First-principles data

Ni₃PdSi₄ (Pm, no. 6), +1% isotropic strain within the (100) plane | PBE | theoretical energy band gap: 0.00 eV
SnGe₄Te₅ (I4/mmm, no. 139) | PBE (remark: doubtful: the gap is so narrow that the bands may be inverted) | hole effective mass (harmonic mean over directions): 0.032 m₀
Ni₂K₃F₇ (I4/mmm, no. 139) | PBE+U | largest on-site spin moment: 1.820 μB
VMnBa₂O₆ (Pmm2, no. 25), +3% isotropic strain within the (001) plane | PBEsol | cell length a: 4.032 Å | lattice parameter b: 7.951 Å | unit-cell parameter c: 3.903 Å | density: 6.324 g/cm^3 | average nearest-neighbor distance: 2.056 Å | min. Mn–1NN distance: 1.940 Å
Be₃GaPBi₂ (P-6m2, no. 187), at the lattice parameters of Be₃InPBi₂ | PBE | density of states N(E) averaged over approximately EF ± 0.2 eV: 0.377 states/eV per atom
Ga₂TeSe, sheet, +2% equibiaxial in-plane strain | PBEsol (remark: without LO-TO splitting) | highest Γ-point phonon frequency: 289 cm-1
CoFe₆ (C2/m, no. 12), +1.6% isotropic strain within the (001) plane | PBE | density of states N(E) averaged over approximately EF ± 0.2 eV: 0.701 states/eV per atom | largest on-site spin moment: 2.505 μB | E_strained − E_unstrained: 5.735 meV per atom | direction-averaged in-plane stress σip (positive for tension): 5.395 GPa
WO₂ (P6₃/mmc, no. 194) | PBE+D3(BJ) | mean atomic volume: 11.5 Å³ per atom [observed: WO2 (P21/c): volume = 11.09 Å³/atom (diffraction)]
Al₂Ga₂InN₅ (Cm, no. 8) | PET-OMat-S (machine-learned potential) | mean atomic volume: 12.0 Å³ per atom
InSe, sheet, +2% equibiaxial in-plane strain | LDA | VBM depth below vacuum: 6.00 eV
LiTaO3 (Cmcm) | r2SCAN+rVV10 (remark: doubtful: it includes the strain energy of another functional's geometry) | structural energy difference relative to the R3c form: 234.6 meV per atom
WTa₂ZrN₄ (Cmmm, no. 65), at 3 gigapascals | WC | density of states N(E) averaged over approximately EF ± 0.2 eV: 0.419 states/eV per atom
safflorite (CoAs₂) (Pnnm, no. 58) | PBE | mean atomic volume: 15.8 Å³ per atom [observed: CoAs2 (P21/c): volume = 15.42 Å³/atom (diffraction)]
SnKCsCl₆ (P4/nmm, no. 129) | PBEsol (remark: doubtful) | hole effective mass (harmonic mean over directions): 1.620 m₀
Sn₂HfSiO₈ (Cmm2, no. 35) | PBEsol | mean atomic volume: 11.1 Å³ per atom
Al₅Cr (P6₃22, no. 182) | MACE-MPA-0 (machine-learned potential) | elastic stiffness constant C44: 52.73 GPa | VRH Poisson's ratio: 0.253 | vL (polycrystal): 6.598 km/s | vt (polycrystal): 3.793 km/s | θD^el: 512.4 K